formula	space group	system	method	computed E_gap [eV]	experiment
TiPtSi	F-43m	(110) surface, 6.3 Å film	rev-vdW-DF2	0.00	-
yttrium scandium aluminum oxide (Y2ScAlO6)	-	(11-20)-oriented slab, ~8 Å thick	HSEsol	5.17	-
Na3PS4	-	(001)-oriented slab, ~14 Å thick, indexed on the ordered crystal's axes, outermost S replaced by O	HSE06@PBE	3.35	-
trigonal magnesium zinc oxide (Mg5ZnO6)	No. 157	(10-10) slab, film 9.9 angstroms in thickness	DFT (PBE)	2.73	-
rhombohedral CsRbO6Cl2	No. 160	-	LAK	5.92	-
monoclinic niobium molybdenum arsenide (NbMoAs4)	No. 12	-	DFT (PBE)	0.00	-
Ru2GeSi	P4/mmm	(110) surface, 4.2 Å film	DFT (r2SCAN)	0.00	bulk RuSi0.5Ge0.5 (alloy, P213): band gap = 0.2 eV (electrical transport)
matlockite-type BaFCl	No. 129	-	SCAN	5.97	-